DFT results

With PW91+SOC, we obtain for an As-for-S substitution (As_S) (next to 2 Mo and 1 Re) in MoReS₂Te₂ (Imm2) (25% As) (remark: doubtful: the average over energy may be far from the value at the Fermi level itself, and can even change the other way) a density of states within about 0.4 eV of the Fermi level of 0.513 states/eV per atom.

With DFT (PBE), we obtain for B2 CoFe (Pm-3m) a volume of 11.5 Å³ per atom. As measured, it has a volume of 11.66 Å³/atom (diffraction).

With DFT (PBE), we obtain for ordered Mg₀.₅Cd₀.₅Al₂O₄ (F-43m) a lattice constant a of 8.333 Å.

Calculations on In₂AlNSb₂(11-20) (P3m1) (6.2 Å film) with PET-OMat-S (machine-learned potential) yield a surface energy of 0.23 J/m².

With WC, we obtain for WSiC₂ (R3m) (remark: doubtful: it includes the strain energy of another functional's geometry) a formation energy of 0.28 eV per atom.

With rVV10, we obtain for GeBi₂Te₄ (R3m) a lattice constant a of 4.423 Å, a lattice constant c of 42.32 Å, a density of 6.956 g/cm³, a mean distance to the nearest neighbour of 3.076 Å and a mean spacing of the layers of 14.11 Å. As measured, GeBi2Te4 (hexagonal, R-3m) has a density of 7.54 g/cm³.

Calculations on a neutral Ag vacancy (V_Ag) in AgScBr₄ (R-3m) (24-atom cell) with PBE+D3(BJ) yield a density of states within about 0.4 eV of the Fermi level of 0.818 states/eV per atom.

With DFT-LDA, we obtain for ordered Cd₀.₅Zn₀.₅O(11-20) (R3m) (8.3 Å film) a mean distance to the nearest neighbour of 1.947 Å, a distance between the film's outermost nuclei of 7.054 Å and a shortest distance between two atoms of 1.833 Å.

With PET-OMAD-S (machine-learned potential), we obtain for Li₂AgCd(100) (F-43m) (11.4 Å film) a surface energy of 0.73 J/m².

Calculations on C substituting for B in MoAlB MAB phase (Cmcm) (1 in 10) with DFT (PBEsol) yield a substitution energy of 2.47 eV.

Calculations on CrB-type SrSi(001) (Cmcm) (6.1 Å film) with DFT (PBE) yield a mean distance to the nearest neighbour of 2.818 Å, a distance between the film's outermost nuclei of 4.441 Å and a shortest distance between two atoms of 2.377 Å.

With r²SCAN+D3(BJ), we obtain for HfBr₄ (P2/c) (remark: doubtful) a hole mass (harmonic mean over directions) of 1.225 m_e.

Calculations on alpha-Bi₂Pd(010) (C2/m) (8.5 Å film) with DFT (PBEsol) yield a mean distance to the nearest neighbour of 2.755 Å, a distance between the film's outermost nuclei of 6.539 Å and a shortest distance between two atoms of 2.733 Å.

Calculations on TiAu₄(001) (I4/m) (7.9 Å film) with DFT (PBEsol) yield a mean distance to the nearest neighbour of 2.728 Å, a distance between the film's outermost nuclei of 5.941 Å and a shortest distance between two atoms of 2.688 Å.

Calculations on ordered K₂NaAlAs₀.₅P₁.₅ (Cm) with DFT (PBE) yield a density of 2.229 g/cm³, a mean distance to the nearest neighbour of 2.813 Å, a lattice constant a of 16.24 Å, a lattice constant b of 6.368 Å, a lattice constant c of 6.702 Å and a β of the conventional cell of 114.2 °.

Calculations on Sn2Si9Ge (Fmm2) with DFT (PBE) yield a volume of 24.3 Å³ per atom.

Calculations on Zn2SnGeS6 (R3) with PET-MAD-S 1.6+D3(BJ) (machine-learned potential) yield a volume of 18.8 Å³ per atom.

Calculations on MnBi(11-20) (P6₃/mmc) (4.2 Å film) with PET-OMat-S (machine-learned potential) yield a surface energy of 0.58 J/m².

Calculations on CaZrIn₃Sn₃ (P4mm) with DFT (PBE) yield a lattice constant a of 4.583 Å and a lattice constant c of 9.639 Å.

With HSEsol, we obtain for a sheet of BiSb3Te6 (Cm) (1 layer) a theoretical smallest direct gap of 1.228 eV. When bulk BiSb3Te6 (alloy, R-3m) is measured, the band gap is 0.17 eV (FTIR absorption edge).

Calculations on CaAg(001) (Cmcm) (9.1 Å film) with MACE-MPA-0 (machine-learned potential) yield a surface energy of 0.59 J/m².

With DFT (PBE), we obtain for the (10-10) surface of Mg2CdO3 (P-3m1) (10.8 Å film) a mean distance to the nearest neighbour of 2.043 Å, a distance between the film's outermost nuclei of 9.716 Å and a shortest distance between two atoms of 1.900 Å.

With DFT-LDA, we obtain for the (001) surface of PdTeSe (C2/m) (11.5 Å film) a work function of 5.45 eV.

Calculations on the (110) surface of NbZrCN (P4/mmm) (6.7 Å film) with DFT-LDA yield a work function of 3.21 eV.

With DFT (PBEsol), we obtain for neutral Gd on the Li site (Gd_Li) in LiGdSe₂ (R-3m) (28-atom cell) (remark: doubtful) a net spin moment of the cell of 55.4 μB and a largest spin moment on one atom of 6.868 μB.

Calculations on a neutral O vacancy (V_O) (next to 3 Mg and 1 Ti) in inverse spinel Mg₂TiO₄ (Imma) (28-atom cell) with DFT (PBEsol) (remark: doubtful: the moment doesn't fit the electron count, so bands are partly filled on this k-mesh) yield a net spin moment of the cell of 0.619 μB and a largest spin moment on one atom of 0.220 μB.

Calculations on a Zn-for-Li substitution (Zn_Li) in LiRuGa₂ (Fm-3m) (1 in 8) with DFT (PBE) yield a lattice constant a of 6.082 Å, a mean distance from the doped site to its 8 nearest neighbours of 2.737 Å and a change in volume per atom of 0.599 %.

With DFT (PBEsol), we obtain for ordered Sn₀.₅Si₀.₅Ge₄C (Cm) (remark: doubtful: the cell and its end members may not have kept one structure) an energy of mixing from SnGe4C and SiGe4C in the Cm structure of -58.35 meV/atom.

Calculations on ferroelectric orthorhombic ZrO₂(100) (5.3 Å film) with HSE06@PBE yield an ionization energy of 8.55 eV.

With DFT-LDA, we obtain for a (0001)-oriented slab of Tc (about 9 Å thick) a density of states within about 0.2 eV of the Fermi level of 0.727 states/eV per atom.

With PET-MAD-S 1.6 (machine-learned potential), we obtain for YAlSc₂In₂N₆ (C2) a highest zone-centre vibration of the computed cell of 650.5 cm⁻¹ and an energy of mixing from YScInN3 and AlScInN3 in the Imm2 structure of 19.06 meV/atom.

Calculations on a N-for-C substitution (N_C) (next to 1 Si and 3 Ti) in TiSi₂C₃ (P6₃mc) (16.7% N) with TPSS (remark: doubtful) yield a net spin moment of the cell of 0.500 μB and a largest spin moment on one atom of 0.211 μB.